Simulation summary

Pt3Ni7 (Pmm2) was studied in DFT (r2SCAN), where its computed band gap equals 0.0 eV. A sheet of Ag2CdP2S6 (C2/c) (1 layer) was studied in r²SCAN+D3(BJ), where its ionization energy equals 6.3 eV. Within DFT (PBEsol), rhombohedral B4InN4P (R3m) is found to have a bulk modulus of 224 GPa. Within DFT (LDA), S on the Se site (next to 2 Nb and 1 Rh) in monoclinic NbRhSe2Te2 (Pm) (1 in 8) is found to have a density of states within about 0.4 eV of the Fermi level of 0.302 states/eV per atom. Within DFT (PBEsol), orthorhombic Cs3S2Se2Ta (Fmm2) is found to have an energy of formation of -1.2 eV/atom. Within DFT (r2SCAN), a hexagonal Al3Sc3Si2Zn(10-10) slab (P-62m) (5.8 Å film) is found to have a density of states within about 0.2 eV of the Fermi level of 0.369 states/eV per atom. Within DFT (LDA), Ni on the Nb site (6-fold site) in tetragonal Nb3Si2 (P4/mbm) (1 in 18) is found to have a density of states within about 0.4 eV of the Fermi level of 0.534 states/eV per atom. The neutral Cu vacancy in tetragonal CaCuY2 (P4/mmm) (32-atom cell) was studied in HISS, where its density of states within about 0.4 eV of the Fermi level equals 0.729 states/eV per atom. The neutral Zn vacancy in monoclinic MgO4Sn2Zn (Pm) (32-atom cell, from the pure elements) was studied in HSE06+D3(BJ) (remark: doubtful: it includes the strain energy of another functional's geometry), where its defect formation energy equals 2.4 eV. Within DFT (r2SCAN), ScPt3Ga3 (R-3) is found to have a density of states within about 0.4 eV of the Fermi level of 0.269 states/eV per atom. tetragonal Ta4W5 (I4/mmm) was studied in PET-OMAD-S (machine-learned potential), where its bulk modulus equals 238 GPa. Br on the O site (site 1 of 3) in orthorhombic Mg3O8V2 (Cmce) (1 in 16) was studied in DFT (r2SCAN), where its net spin moment of the cell equals 1 μB and its largest spin moment on one atom equals 0.747 μB. The (100) surface of Ga2Al3P5 (C2) (8.6 Å film) was studied in GW (G0W0@r²SCAN), where its computed smallest direct gap equals 1.894 eV. A nanosheet of monoclinic Pt2S2Se4Sn (C2/m) (1 layer) was studied in optB86b-vdW, where its electron affinity equals 4.6 eV. Within DFT (PBEsol), Ti5Pd3 (P4/mmm) is found to have a density of states within about 0.2 eV of the Fermi level of 0.794 states/eV per atom, a shear modulus (Hill average) of 60.45 GPa, a Young's modulus (Hill average) of 160.9 GPa, an elastic constant C11 of 239.6 GPa, an elastic constant C12 of 87.37 GPa and an elastic constant C13 of 141.8 GPa. Within DFT (r2SCAN), the neutral Si vacancy (site 3 of 5) in tetragonal GeRu8Si7 (P4/mmm) (32-atom cell) is found to have a mean outward shift of the defect site's first shell of neighbours of 0.036 Å and a largest shift of a host atom of 0.099 Å. The (101) surface of SnGe2 (I41/amd) (8.2 Å film, hydrogen-capped) was studied in DFT (PBEsol), where its surface energy relative to the bulk and H2 molecules equals 0.367 J/m². Bi on the Al site in 2H-AlN (1 in 36) was studied in M06-SX, where its computed widest gap near the Fermi level equals 3.361 eV and its computed gap between filled and empty levels equals 3.361 eV. In experiments on undoped AlN (hexagonal, P63mc), the band gap is 6.0 eV. Within rev-vdW-DF2, a nanosheet of hexagonal Se2Zr (P63mc) (4 layers) (remark: doubtful) is found to have an ionization energy of 5.8 eV. As measured, Se2Zr (P-3m1) has an ionisation energy of 6.12 eV (single crystal, (001) face, photoemission). Within BEEF-vdW, the (001) surface of ZrTiGe (I4/mmm) (7.4 Å film) is found to have a work function of 3.4 eV. Within SevenNet-l3i5 (machine-learned potential), rhombohedral Ir3La2Ni (R-3m) is found to have an elastic constant C44 of 33.87 GPa, a highest zone-centre vibration of the computed cell of 202.2 cm⁻¹, a Poisson's ratio (Hill average) of 0.372, a longitudinal speed of sound in a polycrystal of 3.897 km/s, a transverse speed of sound in a polycrystal of 1.761 km/s and an elastic Debye temperature of 222.7 K. Within hybrid DFT (HSE06), K on the Y site in cubic B6Y (Pm-3m) (1 in 4) is found to have a density of states within about 0.4 eV of the Fermi level of 0.076 states/eV per atom. Within DFT (r2SCAN), Zn substituting for Ni (next to 6 Co and 6 Ni) in Co3Ni3Cu4 (P3m1) (11.1% Zn) is found to have a density of states within about 0.4 eV of the Fermi level of 0.708 states/eV per atom, a spin polarisation near the Fermi level of -52.58 %, a net spin moment of the cell of 20.24 μB and a largest spin moment on one atom of 1.981 μB. Within hybrid DFT (HSE06), a monoclinic CGe4(1 1 0) slab (C2/m) (3.6 Å film) (remark: doubtful) is found to have a computed band gap of 0.3 eV.